DFT results

With LDA, we obtain for neutral V_{Ga} in gallium(III) arsenide (32-atom cell, As-rich) (remark: doubtful) a defect formation enthalpy ΔHf of 2.8 eV. With PBEsol, we obtain for Bi substituting for Hg in MnHg2S3 [I-4m2] (1 in 8) (remark: doubtful) a total spin moment per cell of 0.065 μ_B and a largest single-site spin moment (m_max) of 3.732 μ_B. With PBE, we obtain for Ta substituting for Os in pyrite-type OsS2 [Pa-3] (25% Ta) (remark: doubtful) a total spin moment per cell of 0.105 μ_B and a largest single-site spin moment (m_max) of 0.030 μ_B. Calculations on Si4GeC3 [P-43m] with PBE+D2 yield a mixing enthalpy with respect to F4̄3m SiGe and F4̄3m SiC of 385.1 meV atom⁻¹. With WC, we obtain for the orthorhombic titanium monosilicide(010) surface [Cmmm] (12.3 Å film) a density of electronic states g(E) within roughly 0.2 eV on either side of the Fermi level of 0.691 states/eV per atom. With PBEsol+D3(BJ), we obtain for Ga_{Ge} in zinc-blende germanium carbide [F4̄3m] (1 in 16) (remark: doubtful: it includes the strain energy of another functional's geometry) a ΔE_sub of 1.2 eV. With PBEsol, we obtain for tetragonal Al₄ZnNi [I422] a volume per atom of 15 A^3/atom. With PBEsol, we obtain for orthorhombic Ag₂GeS₃ [Cmc2₁] a cell length a of 11.68 Å, a unit-cell edge length b of 6.897 Å, a c-axis lattice parameter of 6.431 Å, a volumetric mass density of 4.932 g/cc, an average nearest-neighbor distance of 2.304 Å and a closest atom–atom distance of 2.190 Å. Experiment gives it a = 11.79, b = 7.075, c = 6.342 Å (powder XRD refinement, on the paper's own axes) and a density of 4.828 g/cm³ (orthorhombic, calculated from lattice parameters, X-ray). With PBE0@PBE, we obtain for trigonal BiSbI₆ [P312] a theoretical bandgap energy of 3.1 eV. Calculations on Ga_{Ti} in trigonal TiCdAg₂O₄ [P3̄m1] (1 in 4) with PBE (remark: doubtful: it includes the strain energy of another functional's geometry) yield a ΔE_sub of 2.9 eV. Calculations on S_{Br} (site 4 of 12) in monoclinic Nb₂LiNaBr₁₂ [Pc] (1 in 24) with LDA yield a total spin moment per cell of 1 μ_B and a largest single-site spin moment (m_max) of 0.403 μ_B. With AM05, we obtain for orthorhombic GaInAs₂ [Pmc2₁] (remark: doubtful: it includes the strain energy of another functional's geometry) a formation energy per atom of -0.2 eV per atom. Calculations on Hf2ZrCN2 [Pm] with PBEsol yield a formation energy per atom of -1.7 eV per atom. Calculations on the wurtzite aluminum arsenide(101̄0) surface [P6₃mc] (3.5 Å film) with PBE yield a surface energy γ of 0.5 J/m^2. Calculations on a 2D form of α-germanium monosulfide (1 layer) with optB88-vdW yield a formation energy per atom of -0.3 eV per atom. With PBEsol, we obtain for Bi_{Ti} (next to 4 C and 2 N) in cubic Ti₄C₃N [Pm3̄m] (1 in 16) a cell length a of 4.330 Å, a mean dopant–neighbour distance over the 6 closest atoms of 2.291 Å and a volume change per atom of 4.262 %.